{"compound": "Hf1 Ni1 Si4 Ti2", "space_group": "Pm", "method": "WC", "N(E) within ~0.2 eV of E_F [states/eV per atom]": 0.548}
{"compound": "SnCdS2", "space_group": "P-3m1", "method": "DFT-PBEsol", "mass per unit volume [g/cm³]": 5.537, "average nearest-neighbor distance ⟨d_NN⟩ [Å]": 2.770, "a-axis lattice constant [Å]": 3.896, "c [Å]": 6.734, "⟨d⟩ from the Cd site to its 12 NNs [Å]": 3.224}
{"compound": "Cu1 Hf1 Nb2", "space_group": "P4/mmm", "method": "WC", "formation energy from the elements [eV/atom]": 0.1}
{"compound": "Ag1 Ba2 Cu1 La2 O8", "space_group": "Amm2", "method": "PBEsol+DMFT", "largest persistent d-electron local moment in the paramagnet [Bohr magnetons]": 0.008, "largest instantaneous d-electron local moment [Bohr magnetons]": 0.420}
{"compound": "CaAt2", "space_group": "P-3m1", "system": "+1% biaxial strain in the (0001) plane", "method": "HSE06+D3", "V/N [Å³/atom]": 45}
{"compound": "Mn1 S2 Te1", "space_group": "R-3m", "system": "under biaxial strain of -2% in the (0001) plane", "method": "DFT (LDA)", "N(E) within ~0.2 eV of E_F [states/eV per atom]": 0.613, "mean Fermi speed [10⁵ m/s]": 4.304, "spin polarization near the Fermi level [%]": -49.12, "largest local spin magnetic moment μ_spin [Bohr magnetons]": 1.814, "magnetocrystalline anisotropy energy per unit volume (positive values favor an easy axis) [MJ/m³]": -1.435, "local orbital moment on the most magnetic species [Bohr magnetons]": 0.021}
{"compound": "graphite (C)", "space_group": "P6_3/mmc", "system": "+3% shear, axes [11-20] and [0001]", "method": "DFT-HSE06", "calculated electronic band gap [eV]": 0.0, "experimental value": "unstrained C (graphite, P63/mmc): band gap 0.0 eV (0 K)"}
{"compound": "ordered Hf0.5Zr0.5", "space_group": "P-6m2", "method": "DFT-r2SCAN", "a-axis lattice constant [Å]": 3.219, "c [Å]": 5.096, "mass per unit volume [g/cm³]": 9.796, "average nearest-neighbor distance ⟨d_NN⟩ [Å]": 3.154, "shortest bond length from Zr to its first coordination sphere [Å]": 3.154, "maximum first-shell Zr–neighbour separation r_max [Å]": 3.219}
{"compound": "ordered SrMg0.5Cd1.5", "space_group": "Cm", "method": "PET-OMat-S (machine-learned potential)", "formation energy from the elements [eV/atom]": -0.3}
{"compound": "Pb2SnZnSe4", "space_group": "Pm", "method": "B1WC", "calculated electronic band gap [eV]": 1.2}
{"compound": "Mn1 Pd6 Ta1", "space_group": "P4/mmm", "system": "under 10 GPa", "method": "DFT-PBEsol", "B_0 [GPa]": 255}
{"compound": "C2HgN2Se2", "space_group": "P21/c", "system": "-2% uniaxial strain along [010]", "method": "HSE06+D3", "a-axis lattice constant [Å]": 6.109, "b-axis lattice constant [Å]": 4.232, "c [Å]": 12.13, "mass per unit volume [g/cm³]": 4.350, "average nearest-neighbor distance ⟨d_NN⟩ [Å]": 1.540, "shortest bond length from Se to its first coordination sphere [Å]": 1.820}
{"compound": "AgAuCl4", "space_group": "C2/m", "system": "+3% uniaxial strain along [001]", "method": "PET-OMAD-S+D3(BJ) (machine-learned potential)", "V/N [Å³/atom]": 24, "experimental value": "unstrained AgAuCl4 (C2/c): volume 24.88 Å³/atom (diffraction)"}
{"compound": "NaCoCl3", "space_group": "Cmc21", "method": "DFT-PBEsol", "largest local spin magnetic moment μ_spin [Bohr magnetons]": 2.386}
{"compound": "Bi1 Sb1 Sc2 Se6", "space_group": "Cm", "system": "+1.5% shear, axes [001] and [010]", "method": "rVV10", "strain-induced change in total energy [meV atom⁻¹]": 0.541, "τ [GPa]": 0.431}
{"compound": "Ga2 Ni1 Pt1 Zr8", "space_group": "P422", "method": "DFT-PBEsol", "remark": "without LO-TO splitting", "highest phonon wavenumber at q = 0 (without LO–TO splitting) [cm-1]": 235}